Simulation summary

BiC2Nb (R3m, rhombohedral) by HSE06@PBE → calculated lowest direct band-gap energy E_dir 1.476 eV
GeN2Zn (P21/c, monoclinic) by HSE06@PBE → calculated lowest direct band-gap energy E_dir 3.017 eV; vs experimental value: GeN2Zn (Pna21): band gap 3.2 eV (powder, diffuse reflectance at room temperature)
GaInSSe (Cm, monoclinic) by PBE0@PBE → calculated lowest direct band-gap energy E_dir 2.088 eV
chalcopyrite P2SnZn (I-42d, tetragonal) by GLLB-SC → calculated lowest direct band-gap energy E_dir 1.813 eV; vs experimental value: band gap 1.45 eV (chalcopyrite)
α-GeS by GLLB-SC → calculated lowest direct band-gap energy E_dir 1.960 eV; vs experimental value: smallest direct gap 1.6 eV (single crystal, room-temperature absorption)
Sb2Se2Te (R-3m, rhombohedral) by HSEsol → calculated lowest direct band-gap energy E_dir 0.357 eV
Cl2Hg3O2 (P21/c, monoclinic), (001) surface, 16.0 Å slab by DFT-PBE (remark: doubtful: the cells may differ in a second way, such as a distortion that only some of them made, so their differences needn't come from the stated change) → calculated lowest direct band-gap energy E_dir 1.694 eV
NaSi2 (P4132, cubic), (001) surface, 6.4 Å slab by rSCAN → calculated lowest direct band-gap energy E_dir 0.338 eV
Ge2Si (Cmcm) by DFT-PBE (remark: doubtful: the gap is so narrow that the bands may be crossed or inverted) → calculated lowest direct band-gap energy E_dir 0.068 eV
Mg2N4SiSn (I-4, tetragonal) by PBE+D3 → calculated lowest direct band-gap energy E_dir 2.444 eV
monoclinic GaInO3 (C2/m, monoclinic), (100) surface, 19.1 Å slab by DFT-PBEsol → calculated lowest direct band-gap energy E_dir 1.747 eV; vs experimental value: bulk GaInO3 (β-Ga2O3 type, C2/m): band gap 3.3 eV (approximate)
orthorhombic N5Ta3, (001) surface, 10.3 Å slab by PW91 → calculated lowest direct band-gap energy E_dir 1.329 eV
Mg3ZnO4 (R-3m), (11-20) surface, 7.6 Å film by r²SCAN+D4 → calculated lowest direct band-gap energy E_dir 1.799 eV
CsCl-type AuCs by HSE06@PBE → calculated lowest direct band-gap energy E_dir 1.974 eV
CuPt-ordered GaAlAs2 (R3m), (11-20) surface, 4.0 Å film by HSE06@PBE → calculated lowest direct band-gap energy E_dir 2.634 eV
MgSSeZn (P3m1, trigonal), (11-20) surface, 4.0 Å slab by PBE0@PBE → calculated lowest direct band-gap energy E_dir 4.908 eV